Task: estimate the HSE result for the (100) surface of GdCuGa3 in I4mm (6.1 Å film).
Answer: net magnetic moment 1.45 μB per atom

Task: estimate the SevenNet-l3i5+D3(BJ) (machine-learned potential) result for the Cd2Hg2S5Zn(100) surface in I-4m2, #119 (8.1 Å slab).
Answer: surface energy 0.47 J/m²

Q: What does HSE give for a neutral P vacancy (site 1 of 4) in InGa5P6 in R3 (24-atom cell)?
A: The calculated widest gap near the Fermi level is 0.802 eV and the calculated gap between filled and empty levels is 0.000 eV.

Task: estimate the PET-OMAD-S (machine-learned potential) result for Sb substituting for Ge in Mg2YCu2Ge2 in R-3m (1 in 8).
Answer: substitution energy 0.49 eV

Task: estimate the r²SCAN result for CuN2Na5 in I4/mmm, #139.
Answer: calculated band gap 0.00 eV

Task: estimate the r²SCAN result for Sc substituting for Y in YCu2Zn3 in P6/mmm (1 in 6).
Answer: density of states within about 0.4 eV of the Fermi level 0.441 states/eV per atom

Q: What does r²SCAN give for the O4TiW(001) surface in P21, #4 (10.1 Å slab)?
A: The ionization potential is 6.16 eV.

In the lab, AuSn2 (Pbca) shows a formation enthalpy of -42.61 kJ/mol (solution calorimetry).
Q: What does vdW-DF2 give for AuSn2 in C2/c, #15 (remark: doubtful: it includes the strain energy of another functional's geometry)?
A: The formation energy is 0.10 eV per atom.

Q: What does r2SCAN+SOC give for the AgPt8(0001) surface in P-31m, #162 (13.6 Å slab)?
A: The work function is 5.67 eV.

Task: estimate the HSE result for the AsIn3P2(10-10) surface in P63mc, #186 (3.6 Å slab).
Answer: surface energy 0.43 J/m²

Task: estimate the r²SCAN result for neutral cadmium on the tellurium site (next to 4 Cd and 2 Mg) in CdMgTe2 in C2/m, #12 (periodic cell with 48 atoms).
Answer: mean outward shift of the defect site's first shell of neighbours 0.228 Å and largest shift of a host atom 0.335 Å

Task: estimate the HSE result for the (110) surface of VW2Ge3Si3 in I4mm (6.8 Å film) (remark: doubtful: it includes the strain energy of another functional's geometry).
Answer: surface energy 2.25 J/m²

Q: What does HISS give for the (11-20) surface of Ru3Pt2Ni in P3m1 (6.8 Å film)?
A: The work function is 4.74 eV.

Q: What does revTPSS give for BrInO4Sb2 in P4/mmm, #123?
A: The volume is 15.7 Å³ per atom.

Q: What does TASK give for the (10-10) surface of Zr3Ti3SiAs2 in P-62m (6.0 Å film)?
A: The density of states within about 0.2 eV of the Fermi level is 0.884 states/eV per atom.

Q: What does GGA-PBEsol give for a neutral vacancy on the silicon sublattice (next to 1 Ge, 1 Si and 2 Sn) in GeSi2Sn in Imm2, #44 (32-atom supercell, elemental reference states)?
A: The formation energy is 1.37 eV.